First-principles data

DFT-PBEsol run on tetragonal Mn2FeCo (#123), under uniaxial strain of +1% in the [001] direction finished: net magnetization = 1.7 μ_B/atom
DFT-r2SCAN run on cubic GaAl3N4 (#215), -1% (001) biaxial strain finished: strain energy = 1.589 meV/atom, mean in-plane stress (negative in compression) = -3.040 GPa
DFT (LDA) run on willemite-II Si3N4 (I-43d) finished: cell volume per atom = 9 Å3/atom; vs expt.: Si3N4 (P63/m): volume 10.39 Å³/atom (200 K, diffraction)
DFT-PBE run on MgBi (P-6m2), +2% biaxial strain in the (0001) plane finished: density of electronic states g(E) within roughly 0.2 eV on either side of the Fermi level = 0.528 states/eV per atom, average band velocity magnitude at EF = 9.737 10⁵ m/s
PET-MAD-S 1.6 (machine-learned potential) run on monoclinic NbW2MoSi8 (#10) finished: K0 = 186 GPa
PET-OMAD-S (machine-learned potential) run on tetragonal SrRu2As2 (#139) (remark: without LO-TO splitting) finished: highest optical phonon frequency at Γ = 276 cm-1
r2SCAN+rVV10 run on Ti2Pd3AlBr2 (I-4m2), on the lattice of Ti2Pd3AlI2 finished: net magnetization = 0.3 μ_B/atom
DFT-PBE run on tetragonal Mg2CdZnO4 (#123), -1% (110) biaxial strain finished: strain energy = 1.908 meV/atom, mean in-plane stress (negative in compression) = -2.769 GPa